Computed values

compound	space group	system	functional	calculated band gap [eV]	expt.
HgCu$_{2}$GeTe$_{4}$	Fmm2, #42	-	HSE	0.4	-
Sc2MnNi3	Cmmm	-0.8% uniaxial strain along [001]	DFT-LDA	0.0	-
Ni$_{6}$PdPt$_{2}$Fe$_{3}$	Pmm2, #25	10 GPa	GGA-PBEsol	0.0	-
Al$_{3}$Rh$_{5}$	Cmmm, #65	ε$_{biax}$ = -1% in the (010) plane	BLYP	0.0	-
CaF2	Pnma	-	GW (G0W0 from HSE06)	11.9	CaF2 (Fm-3m): band gap = 12.1 eV
Ruddlesden-Popper SnBa$_{2}$O$_{4}$	I4/mmm, #139	+1% uniaxial strain parallel to [110]	r2SCANh	4.3	-
NbBi$_{2}$CsSe$_{6}$	C2/m, #12	-	r2SCANh	1.3	-
SnIn$_{4}$Sb$_{2}$Se	I-42m, #121	-	DFT-LDA	0.0	-
Mg4CrSTe4	I-4	-	HSE	1.5	-
Hf$_{4}$C$_{2}$AsSe	P-6m2, #187	-	TPSS	0.0	-
defect chalcopyrite Ga$_{2}$HgSe$_{4}$	-	+3% [001] uniaxial strain, lateral dimensions fixed	AM05	0.9	unstrained Ga2HgSe4 (I-4): band gap = 1.93 eV (a direct gap, at an unstated temperature)
Ba4O3	R-3m	at 4 GPa	MS2	0.0	-
RbCdCO$_{3}$H	P-6m2, #187	-	HSE06@PBE	2.6	-
TaTiMo5Pd	Immm	-	HSE	0.0	-
SnZnCdMgS$_{4}$	I-4, #82	-	TASK	1.9	-
ordered Hf$_{0.5}$Zr$_{0.5}$Pt$_{6}$In	I4/mmm, #139	ε$_{biax}$ = +4.5% in the (110) plane	r²SCAN	0.0	-
gurimite (V$_{2}$Ba$_{3}$O$_{8}$)	-	+1% [1-100] uniaxial strain, lateral dimensions fixed	DFT-LDA	3.6	unstrained V2Ba3O8 (R-3m): optical gap = 3.57 eV (powder, diffuse reflectance edge)
PdTi$_{5}$	P4/mmm, #123	+1.6% uniaxial strain parallel to [001]	DFT-LDA	0.0	-
Ga$_{7}$P$_{2}$Bi$_{4}$Sb	R3m, #160	-	vdW-DF-cx	0.0	-
C$_{8}$H$_{2}$Cl$_{4}$O$_{4}$	C2/m, #12	6 GPa	HSE06+D3	4.2	-
C40 CrSi$_{2}$	-	-	rSCAN	0.5	band gap = 0.3 eV (300 K)
Zn$_{4}$Cd$_{3}$SSe$_{6}$	Cm, #8	+1.5% [010] uniaxial strain, lateral dimensions fixed	r²SCAN	1.4	-
PtCo4Al5	P4/m	-	PBEsol+DMFT	0.0	-
Ca2InGaN2	P4mm	-	HSE	0.0	-